Simulation summary

SnGeSi (Pmm2, No. 25) ([001] axis strained uniaxially by +1.5%) was studied in PET-OMAD-S (machine-learned potential), where its volume equals 25 A^3/atom.

Within r2SCAN meta-GGA, GaAlN2 (R3m, No. 160) (ordering with R3m symmetry, 25% of pairs unlike) is found to have a crystal density of 4.750 g cm⁻³, a mean distance to the closest neighbouring atom of 1.907 Å, a cell parameter a of 3.135 Å and a c lattice constant of 61.46 Å.

La2CoO4 (I4/mmm) (+2.4% biaxial strain in the (001) plane) was studied in SevenNet-l3i5 (machine-learned potential), where its E(ε) − E(0) equals 8.485 meV atom⁻¹ and its average in-plane stress (tensile positive) equals 4.139 GPa.

TiW (Pm-3m, No. 221) ([111] axis strained uniaxially by -2.4%) was studied in EAM (force field), where its volume equals 16 A^3/atom.

Within DFT (PBEsol), SnSi2O6 (C222) is found to have a longest O bond length in the first coordination shell of 1.631 Å.

Within PET-OMAD-S+D3(BJ) (machine-learned potential), TiSiC2 (P3m1) (+3.6% biaxial strain in the (0001) plane, other dimensions held) is found to have an E(ε) − E(0) of 37.58 meV atom⁻¹ and an average in-plane stress (tensile positive) of 13.63 GPa.

Sr2ZrNbO6 (P4/mmm, No. 123) was studied in MACE-MPA-0 (machine-learned potential), where its volume equals 14 A^3/atom.

Ba2LaNbO6 (C2/m, No. 12) (biaxially strained by -3.6% in the (001) plane) was studied in PET-OMAD-S (machine-learned potential), where its frequency of the lowest Γ-point optical mode (negative values denote imaginary frequencies) equals 107.6 cm-1.

Pt4SiGe3 (Pm, No. 6) (biaxially strained by -0.5% in the (010) plane) was studied in MACE-MPA-0 (machine-learned potential), where its E(ε) − E(0) equals 0.410 meV atom⁻¹ and its average in-plane stress (tensile positive) equals -0.811 GPa.

Within DFT (PBE), wurtzite boron phosphide (P63mc, No. 186) (biaxially strained by -0.5% in the (0001) plane) is found to have a frequency of the lowest Γ-point optical mode (negative values denote imaginary frequencies) of 215.6 cm-1.

Within DFT (PBEsol), YScO3 (yttrium scandate) (R-3c, No. 167) is found to have a volume of 12 A^3/atom.

Within DFT (PBEsol), CuGaSSe (Cc, No. 9) (P = 4 GPa) is found to have a directional harmonic mean hole mass ⟨1/mh*⟩⁻¹ of 0.254 m0.

CsP4F13 (I-4, No. 82) ([001] axis strained uniaxially by -2.25%) was studied in DFT (PBE), where its volume equals 19 A^3/atom.

LiAuPbAl (F-43m, No. 216) was studied in PET-OMat-S (machine-learned potential), where its volume equals 21 A^3/atom.

Ba3Ga3Si2TaO14 (P321, No. 150) was studied in DFT (PBEsol), where its directional harmonic mean hole mass ⟨1/mh*⟩⁻¹ equals 3.030 m0.

Within DFT (PBE), Zr3Ge3N8 (R-3m, No. 166) is found to have a volume of 12 A^3/atom.

Within DFT-LDA, TaW3S2Se6 (Pm, No. 6) ([001] axis strained uniaxially by +1.5%) is found to have a density of states N(E) averaged over approximately EF ± 0.4 eV of 0.261 states/eV per atom, an E(ε) − E(0) of 0.991 meV atom⁻¹ and a stress along the uniaxial loading direction (positive for tension) of 1.046 GPa.

Bi4SbO4I (C2/m, No. 12) was studied in DFT (PBEsol), where its density of states N(E) averaged over approximately EF ± 0.2 eV equals 0.083 states/eV per atom.

Ga4N3P (Pmm2, No. 25) was studied in PBE+D3(BJ), where its crystal density equals 4.833 g cm⁻³, its mean distance to the closest neighbouring atom equals 1.918 Å, its cell parameter a equals 3.402 Å, its lattice constant b equals 5.999 Å, its c lattice constant equals 5.925 Å and its average Ga-site bond length (first coordination sphere) equals 1.922 Å.

Within DFT (PBEsol), YInGaN3 (C2/m, No. 12) is found to have an average distance from the Ga site to its 6 nearest neighbors of 2.268 Å.

Ru6GeSn (R-3m) was studied in WC, where its theoretical electronic band gap equals 0.0 eV.

Within DFT-LDA, W2HfSi6 (C2/m, No. 12) (remark: doubtful: it includes the strain energy of another functional's geometry) is found to have a formation enthalpy of -0.4 eV per atom.

WMoN2 (P-3m1, No. 164) was studied in DFT (PBE) (remark: without LO-TO splitting), where its maximum zone-center phonon frequency (no LO-TO splitting) equals 602 cm-1.

Within PET-OMAD-S (machine-learned potential), W2C (P-31m) (-2.25% biaxial strain in the (0001) plane) is found to have a volume of 12 A^3/atom.

InAl2 (I4/mmm, No. 139) (P = 4 GPa) was studied in DFT (PBEsol), where its volume equals 18 A^3/atom.

TiWO5 (Pm, No. 6) (P = 7.5 GPa) was studied in r²SCAN0, where its theoretical minimum direct band gap equals 3.421 eV.

Within DFT (PBE), alpha-silicon nitride (biaxially strained by -0.8% in the (0001) plane) is found to have a theoretical minimum direct band gap of 4.835 eV. Measurements on unstrained Si3N4 (P31c) find an optical gap of 5.6 eV (powder, diffuse reflectance edge).

β-indium monoselenide (biaxially strained by -3% in the (0001) plane) was studied in PBE+D3, where its average electron effective mass equals 0.10 m0. When unstrained InSe (phase not stated) is measured, the electron mass is 0.143 m_e.

Within WC, TaNbC (P2/m, No. 10) (biaxially strained by +1% in the (001) plane) is found to have a density of states N(E) averaged over approximately EF ± 0.2 eV of 0.305 states/eV per atom.

Within DFT (PBE), Cr (Im-3m) (remark: doubtful) is found to have a stiffness matrix element C44 of 107.0 GPa, a Poisson's ratio (Hill) of 0.281, a polycrystalline P-wave velocity of 7.658 km/s, a transverse acoustic velocity vT in polycrystalline form of 4.223 km/s and a Debye temperature from elastic wave velocities of 620.6 K. In the lab, Cr (Im-3m) shows a C44 of 99 GPa (bcc, 298 K), a Poisson's ratio of 0.21 (293 K), a longitudinal speed of sound of 6.65 km/s (polycrystal, 293 K), a transverse speed of sound of 4.005 km/s (polycrystal, 293 K) and a Debye temperature of 606 K (compiled low-temperature limit).

BaCuP (P63/mmc, No. 194) ([0001] axis strained uniaxially by +1%) was studied in DFT-LDA, where its average lateral strain equals -0.278 %.

chloromagnesite (magnesium chloride) (P = 1 GPa) was studied in HSE06@PBE, where its theoretical minimum direct band gap equals 6.982 eV. Experiment gives MgCl2 (R-3m) at ambient pressure a band gap of 9.2 eV.